Computed values

C5H9NO6S [P-1], uniaxial [001] strain of +3% by DD-r2SCANH => calculated smallest direct gap 7.029 eV
Ga2AlP2As [Pmm2] by PET-MAD-S 1.6 (machine-learned potential) => lowest optical phonon at the zone centre (negative if imaginary) 59.31 cm⁻¹
intermetallic Y2Pt4InGa [P-3m1] by OFR2 => energy of formation -1.0 eV per atom
Fe5BGe2 [I4/mcm], lattice fixed to that of Fe5BSi2 by PBEsol+DMFT => largest lasting moment of a d shell in the paramagnet 1.099 μB, largest instantaneous moment of a d shell 1.980 μB, mass enhancement of the quasiparticles 2.252
intermetallic Co4Ni [Immm], under biaxial strain of -1% in the (100) plane by DFT-PBEsol => lattice constant a 2.453 Å, lattice constant b 3.450 Å, lattice constant c 12.08 Å, density 9.563 g/cm³, mean distance to the nearest neighbour 2.404 Å, shortest distance from Ni to its first shell of neighbours 2.414 Å
indium sulfide In3S4 [Fd-3m] by DFT (r2SCAN) => volume 24 Å³ per atom [experimental value: volume = 22.02 Å³/atom (diffraction)]
calcium bismuth niobium oxide Ca2BiNbO6 [C2/m], uniaxial [010] strain of -2% by DFT (r2SCAN) => calculated band gap 2.3 eV
GeSi6C [Amm2] by hybrid DFT (HSE06) => density of states within about 0.2 eV of the Fermi level 0.028 states/eV per atom
yttrium niobium oxide Y3NbO7 [Pnma] by DFT (r2SCAN) => transverse speed of sound in a polycrystal 3.837 km/s, elastic Debye temperature 536.9 K
CrBrI2 [Amm2] by N12-SX (remark: not the ground state) => calculated band gap 2.0 eV
Al5InSb2As4 [P3m1] by DFT-PBEsol => energy of formation -0.3 eV per atom
silver hafnium niobium carbide AgHfNbC [P2/m] by MACE-MPA-0 (machine-learned potential) => volume 16 Å³ per atom